Calculated properties

Crystal  Space group  Method  Polycrystalline longitudinal sound velocity [km/s]  Polycrystalline transverse sound velocity [km/s]  Elastic Debye temperature θD [K]  measured
As3Ga2In2N  Cm, #8  DFT (PBEsol)  4.545  2.459  292.8  -
CsCl-type iron monosilicide  -  PET-OMAD-S (machine-learned potential)  7.719  4.281  654.6  FeSi (P213): Debye temperature 690 K (from elastic constants, ultrasonic elastic constants)
B2Fe3Pt  Fmm2, #42  DFT (PBEsol)  5.890  2.855  448.7  -
Mg2S2Se3TeZn4  P1, #1  DFT (PBEsol)  4.498  2.254  263.5  -
Al3As3GaSb  Pmm2, #25  DFT (PBEsol)  5.215  2.956  338.2  -
Cd2Hg2MgS6Zn  Cm, #8  DFT (PBEsol)  4.026  1.860  217.6  -
AuPd3Pt8  C2/m, #12  DFT (PBEsol)  4.239  1.852  252.2  -
Al6Cu3HfSc2  C2/m, #12  DFT (PBEsol)  6.132  3.673  482.3  -
AlGaS4Sr  I222, #23  DFT (PBEsol)  4.704  2.747  319.9  -
Cu6Se8SnW  F-43m, #216  DFT (PBEsol)  3.665  1.851  220.7  -
GeMg2P4Sn  I-4, #82  DFT (PBEsol)  5.624  2.951  343.8  -
Cs2S3SeSrZn2  Cm, #8  DFT (PBEsol)  3.392  1.962  214.0  -
IrMoTaTi  F-43m, #216  PET-OMat-S (machine-learned potential)  5.219  2.813  371.9  -
Ca6Mg2O  Fm-3m, #225  PET-OMAD-S (machine-learned potential)  4.762  2.534  274.5  -
GaLaSeTe  Pmc2_1, #26  HISS  4.184  2.488  274.1  -
AuHfMg2  F-43m, #216  SevenNet-l3i5 (machine-learned potential)  3.435  1.159  145.9  -